Calculated properties

With DFT (r2SCAN), we obtain for rhombohedral C2 O6 Sr1 Zn1 (R-3, #148) an atomic volume of 12 Å³/atom.

With hybrid DFT (HSE06), we obtain for orthorhombic Ca2 F5 N1 Sr2 (Immm, #71) an atomic volume of 17 Å³/atom.

Calculations on rhombohedral C3 Sn2 Zr5 (R-3m, #166) with DFT-PBEsol yield an atomic volume of 17 Å³/atom.

Calculations on TaSbO4 (Pbcn) with r2SCAN+rVV10 yield an atomic volume of 14 Å³/atom. Experimentally, TaSbO4 (Pnna) has a volume of 13.37 Å³/atom (diffraction).

Calculations on NaCl-type WN with DFT (r2SCAN) yield an atomic volume of 10 Å³/atom. Experiment gives WN (P-6m2) a volume of 10.23 Å³/atom (diffraction).

Calculations on orthorhombic Ge1 La1 (Cmcm, #63) with r2SCAN+rVV10 yield an atomic volume of 27 Å³/atom. Experimentally, it has a volume of 26.46 Å³/atom (diffraction).

With hybrid DFT (HSE06), we obtain for NdCuS2 (P21/c) an atomic volume of 20 Å³/atom. As measured, NdCuS2 (P21/c) has a volume of 19.83 Å³/atom (diffraction).

With r2SCAN+rVV10, we obtain for tetragonal Ag5 Cd1 Mg2 (P4/mmm, #123) an atomic volume of 18 Å³/atom.

Calculations on orthorhombic O4 Sc3 (Cmmm, #65) with r2SCAN+rVV10 yield an atomic volume of 12 Å³/atom.

With DFT (r2SCAN), we obtain for LiIrGa2 (Fm-3m) an atomic volume of 14 Å³/atom. In the lab, it shows a volume of 13.53 Å³/atom (diffraction).

With HSE06+D3, we obtain for γ-GeTe an atomic volume of 27 Å³/atom. Measurements on GeTe (Fm-3m) find a volume of 27.27 Å³/atom (diffraction).

With DFT (r2SCAN), we obtain for cubic As1 Fe64 Si63 (Pm-3m, #221) an atomic volume of 10 Å³/atom.

With DFT (r2SCAN), we obtain for kesterite Ag2ZnGeS4 (I-4) an atomic volume of 21 Å³/atom.

Calculations on tetragonal Co2 Si2 Zr1 (I4/mmm, #139) with DFT-PBEsol yield an atomic volume of 13 Å³/atom.

With r2SCAN+U, we obtain for Y2VO5 (C2/c) an atomic volume of 14 Å³/atom.

With DFT (r2SCAN), we obtain for trigonal Gd1 Li3 S3 (P-31m, #162) an atomic volume of 19 Å³/atom.

With DFT (r2SCAN), we obtain for NiAu3 (P4/mmm) an atomic volume of 16 Å³/atom.

With r2SCAN+rVV10, we obtain for Sc2GaTe (R-3m) an atomic volume of 23 Å³/atom.

Calculations on orthorhombic As2 Cs2 Ni1 (Cmcm, #63) with DFT (r2SCAN) yield an atomic volume of 32 Å³/atom.

With DFT (r2SCAN), we obtain for harmunite (CaFe₂O₄) an atomic volume of 11 Å³/atom.

Calculations on orthorhombic Al3 Fe3 Mn2 (Immm, #71) with DFT (r2SCAN) yield an atomic volume of 13 Å³/atom.

With r2SCAN+rVV10, we obtain for orthorhombic Ba3 In3 Zn2 (Cmcm, #63) an atomic volume of 32 Å³/atom.

Calculations on tetragonal Co3 Pt7 (P4/mmm, #123) with r2SCAN+rVV10 yield an atomic volume of 14 Å³/atom.

Calculations on monoclinic ordered Mg₀.₇₅Cd₀.₂₅Se (C2/m, #12) with r2SCAN+rVV10 yield an atomic volume of 21 Å³/atom.

With DFT (r2SCAN), we obtain for CeRhGe3 (I4mm) an atomic volume of 20 Å³/atom.

Calculations on Ti3ZnC2 (P63/mmc) with DFT (r2SCAN) yield an atomic volume of 13 Å³/atom.

Calculations on MnPd2 (I4/mmm) with DFT (r2SCAN) yield an atomic volume of 15 Å³/atom.

With DFT (r2SCAN), we obtain for monoclinic F40 In7 Mg8 Ru1 (C2, #5) an atomic volume of 13 Å³/atom.

With r2SCAN+U, we obtain for forsterite (Mg₂SiO₄) (Pnma, #62) an atomic volume of 10 Å³/atom. In experiments on Mg2SiO4 (Pnma), the volume is 10.37 Å³/atom (295 K, diffraction).

Calculations on orthorhombic Ba1 Cu1 Sb2 (Cmcm, #63) with r2SCAN+rVV10 yield an atomic volume of 27 Å³/atom.

Calculations on TlO(OH) (Pmn21) with DFT (r2SCAN) yield an atomic volume of 11 Å³/atom.

Calculations on bcc SF₆ with DFT (r2SCAN) yield an atomic volume of 14 Å³/atom. Experimentally, SF6 (C2/m) has a volume of 12.64 Å³/atom (diffraction).